Computed values

revTPSS predicts that HfO<sub>8</sub>SiSn<sub>2</sub> [Cmmm, #65] (-1.5% (001) biaxial strain) has a volume of 11.0 Å³ per atom.

GGA-PBEsol gives FeSi-type RuSi [P213] (at 3 GPa) a volume of 12.7 Å³ per atom.

CHGNet 0.3.0 (machine-learned potential) gives a two-dimensional structure of ordered AlSe<sub>0.5</sub>S<sub>0.5</sub> (cell parameters taken from Ga<sub>2</sub>SeS) a lowest optical phonon at the zone centre (negative if imaginary) of 45.58 cm⁻¹.

PBE+rVV10L gives Mg3P2 [Pn-3m] a volume of 21.7 Å³ per atom. Experimentally, Mg3P2 (Pn-3m) has a volume of 20.75 Å³/atom (diffraction).

GGA-PBE gives α-ThSi2-type strontium disilicide a volume of 22.9 Å³ per atom. Measurements on SrSi2 (I41/amd) find a volume of 22.63 Å³/atom (diffraction).

LDA gives Ca3Mn2O7 [Cmcm] (-3.6% biaxial strain in the (001) plane) a largest spin moment on one atom of 2.726 μB.

GW (G0W0@PBE) gives wurtzite MgTe [P63mc] (+1% biaxial strain in the (0001) plane) a calculated smallest direct gap of 3.438 eV. In experiments on unstrained MgTe (β, wurtzite, P63mc), the band gap is 3.49 eV (direct).

PBE+D3(BJ) predicts that tetragonal tin monoxide ((001) biaxial strain, ε<sub>∥</sub> = +1.5%, ε<sub>⊥</sub> = 0) has a lowest optical phonon at the zone centre (negative if imaginary) of 107.3 cm⁻¹.

PET-OMAD-S (machine-learned potential) predicts that matlockite ClFPb (-2% (100) biaxial strain) has a volume of 19.5 Å³ per atom. Measurements on unstrained ClFPb (P4/nmm) find a volume of 20.40 Å³/atom (diffraction).

PET-OMat-S (machine-learned potential) predicts that L12 PdNi3 [Pm-3m] (remark: without LO-TO splitting) has a highest zone-center phonon of 264 cm⁻¹.

SevenNet-0 (machine-learned potential) gives As<sub>12</sub>CrIr<sub>2</sub>LaMn [P-1, #2] a formation energy of -0.47 eV per atom.

HSE06@PBE predicts that ordered MoS<sub>1.5</sub>Se<sub>0.25</sub>Te<sub>0.25</sub> [Pm, #6] (+0.75% shear, axes [010] and [001]) has a calculated smallest direct gap of 1.646 eV.

LDA (VWN) gives CdBeTiPb<sub>2</sub> intermetallic [P4/nmm, #129] (remark: doubtful) a magnetic moment of 0.00 μB per atom.

GGA-PBEsol predicts that a two-dimensional structure of ordered WSe<sub>1.5</sub>S<sub>0.5</sub> (remark: doubtful) has an electron affinity of 3.74 eV.

PET-OMat-S (machine-learned potential) gives ZrTaGe₂ [R3̄m, no. 166] a bulk modulus of 128 GPa.

GGA-PBEsol predicts that ordered Mg<sub>0.5</sub>Cd<sub>0.5</sub>In<sub>2</sub>O<sub>4</sub> [F-43m, #216] has a shear modulus (Hill average) of 51.06 GPa, a Young's modulus (Hill average) of 136.7 GPa, an elastic constant C11 of 189.0 GPa, an elastic constant C12 of 116.7 GPa and an elastic constant C44 of 64.40 GPa.

GGA-PBEsol gives rubidium niobate (RbNbO<sub>3</sub>) [P4mm, #99] a shear modulus (Hill average) of 30.82 GPa, a Young's modulus (Hill average) of 78.80 GPa, an elastic constant C11 of 165.9 GPa, an elastic constant C12 of 107.6 GPa and an elastic constant C13 of 48.13 GPa.

r²SCAN gives Br<sub>2</sub>CO<sub>3</sub>Pb<sub>2</sub> [P4/mbm, #127] a calculated smallest direct gap of 3.242 eV.

LDA gives NbMo7 [C2/m] a density of states within about 0.2 eV of the Fermi level of 0.573 states/eV per atom.

LDA gives NNbSiV [R3m, #160] (pressure: 1.5 GPa) a density of states within about 0.2 eV of the Fermi level of 0.908 states/eV per atom and a mean Fermi velocity of 3.091 10⁵ m/s.

optB88-vdW predicts that β-lithium arsenate has a calculated smallest direct gap of 4.365 eV.

LDA predicts that Cu2SnS3 [Cc] (-1% biaxial strain in the (001) plane) has an energy relative to the unstrained cell of 1.874 meV/atom and a mean in-plane stress, positive in tension of -1.581 GPa.

GGA-PBEsol gives MnGe [P213] a volume of 12.8 Å³ per atom.

GGA-PBEsol predicts that ordered In<sub>0.25</sub>Ga<sub>0.5</sub>Al<sub>0.25</sub>Sb [R3m, #160] (uniaxial strain ∥ [11-20]: -2%) has a volume of 29.9 Å³ per atom.